Calculated properties

Formula	Space group	System	Theory	Result	observed
FePdF6	No. 2	-	r²SCAN+U	V/N 12.8 Å^3/atom	-
CaMgZnN2	No. 10	-	HSE	theoretical smallest valence-to-conduction band separation at the same k-point 2.51 eV	CaMgZnN2 (alloy, P-3m1): band gap = 2.45 eV (300 K, band-to-band photoluminescence peak)
CoCrVO5	No. 15	-	PBE+U	altermagnetic (AM) stabilisation energy ΔE = min(E_non-AM) − min(EAM) 1.5 meV per magnetic atom; avg. altermagnetic splitting ΔE_avg 0.071 eV; max. AM spin splitting 0.44 eV	-
LiBePO4	Pna21	-	r²SCAN	V/N 10.0 Å^3/atom	-
Cs2CuAuH6	No. 139	-	r²SCAN	heat of formation -0.16 eV per atom	-
CuBr2	C2/m	-	r²SCAN+rVV10	max. atomic moment 0.47 Bohr magnetons; saturation magnetization 0.00 T	ordered moment = 0.39 μB (for Cu, at 1.8 K, by neutron diffraction, on a powder)
VW4C5	No. 166	-	r²SCAN	elastic shear modulus 244 GPa; modulus of elasticity 601 GPa	-
K3ZnH5	No. 140	-	GGA-PBE	density ρ 1.94 g cm⁻³; energy relative to competing phases 0 meV atom⁻¹; E_coh per atom 1.90 eV per atom	-
HoAl3(BO3)4	R32	-	GGA-PBE	heat of formation -2.81 eV per atom	-
Mg2BeSe3	No. 36	-	r²SCAN	net spin moment 0.00 μ_B/atom	-
KNi5AlAs2	No. 123	-	r²SCAN	heat of formation -0.47 eV per atom	-
Li3Fe3MoO8	No. 166	-	r²SCAN+U	density ρ 4.51 g cm⁻³; energy relative to competing phases 98 meV atom⁻¹	-
chalcopyrite AgGaS2	-	-	HSE	theoretical smallest valence-to-conduction band separation at the same k-point 2.23 eV; density ρ 4.61 g cm⁻³; energy relative to competing phases -90 meV atom⁻¹	band gap = 2.56 eV, density = 4.702 g/cm³ (298 K)
rock-salt BaO	No. 225	-	G0W0@r²SCAN	smallest direct quasiparticle gap from G0W0 on top of r2SCAN 3.84 eV; G₀W₀/r²SCAN gap difference Eg(direct) − Eg(fundamental) 0.00 eV	smallest direct gap = 3.98 eV (NaCl type, single crystal, 2 K, direct gap at X point)
ZrTi4Zn2	No. 139	-	r²SCAN	max. atomic moment 0.92 Bohr magnetons; saturation magnetization 0.00 T; spin polarization ratio at the Fermi energy (absolute value) 0.0 %; ferromagnetic stabilization energy relative to the lowest competing magnetic order -32.9 meV per magnetic atom	-
Nb9Ru4Os3	No. 221	-	GGA-PBE	density ρ 11.55 g cm⁻³; E_coh per atom 7.39 eV per atom; density of states at the Fermi energy 0.98 per eV per atom	-
NaGd(CO3)2	No. 26	-	r²SCAN	density ρ 4.51 g cm⁻³; E_coh per atom 6.00 eV per atom	-
sudovikovite (PtSe2)	-	-	r²SCAN+D4	vacuum level offset ΔE_vac between the two sides of an isolated layer 0.00 eV	-
Ti3Cd	No. 221	-	r²SCAN	heat of formation 0.01 eV per atom	-
ScCrBr6	No. 163	-	r²SCAN+rVV10	net spin moment 0.00 μ_B/atom	-
orthorhombic perovskite CaCoO3	No. 62	-	r²SCAN+U	net spin moment 0.00 μ_B/atom	-
SrGdAu2Ge2	No. 164	-	r²SCAN	max. atomic moment 7.10 Bohr magnetons; saturation magnetization 0.00 T; spin polarization ratio at the Fermi energy (absolute value) 0.0 %; ferromagnetic stabilization energy relative to the lowest competing magnetic order -12 meV per magnetic atom	-
ThAsSe	No. 129	-	r²SCAN	elastic shear modulus 44 GPa; modulus of elasticity 114 GPa	-
Li4SrN2	No. 136	-	r²SCAN	density ρ 2.99 g cm⁻³; E_coh per atom 2.94 eV per atom	-
low-temperature orthorhombic La2NiO4	-	-	r²SCAN	max. atomic moment 1.52 Bohr magnetons; saturation magnetization 0.00 T; ferromagnetic stabilization energy relative to the lowest competing magnetic order -186 meV per magnetic atom	ordered moment = 1.7 μB (for Ni, roughly, by neutron diffraction)
NaBeN	No. 194	-	r²SCAN	V/N 9.9 Å^3/atom	-
Li2Pd	No. 191	-	GGA-PBE	heat of formation -0.38 eV per atom	-
LaHfTa2N5	No. 63	-	GGA-PBE	net spin moment 0.00 μ_B/atom	-
orthorhombic CsPbBr3	Pnma	-	GGA-PBE	V/N 40.4 Å^3/atom	volume = 39.83 Å³/atom (diffraction)
ZnBeCr4S8	F-43m	-	r²SCAN	heat of formation -1.08 eV per atom	-
LaGa2Ge2	No. 166	spin-unpolarized	r²SCAN	V/N 23.2 Å^3/atom	-
orthorhombic GdVO3	-	-	r²SCAN+U	V/N 11.5 Å^3/atom	-